Calculated properties

## NbS₃-I (P1̄, no. 2)
HSE06+D3 results
V/N: 19.0 Å^3/atom

## Cs4ZnAs2 (R-3m)
PET-OMat-S (machine-learned potential) results
V/N: 47.4 Å^3/atom

## In2Ga2Se3Te (Pm)
HSE06+D3(BJ) results
V/N: 27.1 Å^3/atom

## Zr6C5 (C2/m)
PET-MAD-S 1.6 (machine-learned potential) results
V/N: 14.4 Å^3/atom

## orthorhombic PtZrGe (Pnma, no. 62)
r²SCAN+D3(BJ)-ATM results
V/N: 17.0 Å^3/atom
experimental value: volume 16.91 Å³/atom (295 K, diffraction)

## monoclinic GaInLa₂O₆ (C2/m, no. 12)
HSE06 results
V/N: 12.9 Å^3/atom

## monoclinic Ir₄Ag₂Ni (Cm, no. 8)
PBEsol results
V/N: 14.2 Å^3/atom

## tetragonal Co₂MnTi (P4/mmm, no. 123)
PBEsol results
V/N: 11.9 Å^3/atom

## cubic Ga₄Ni₈VZr₃ (Pm3̄m, no. 221)
PET-OMat-S (machine-learned potential) results
V/N: 13.7 Å^3/atom

## orthorhombic ZnPtSr₂ (Amm2, no. 38)
PBEsol results
V/N: 27.6 Å^3/atom

## monoclinic Ag₃CsSe₂ (C2/m, no. 12)
HSE06 results
V/N: 27.0 Å^3/atom
experimental value: volume 26.02 Å³/atom (diffraction)

## tetragonal CrBaS₂ (P4/nmm, no. 129)
r2SCAN results
V/N: 24.4 Å^3/atom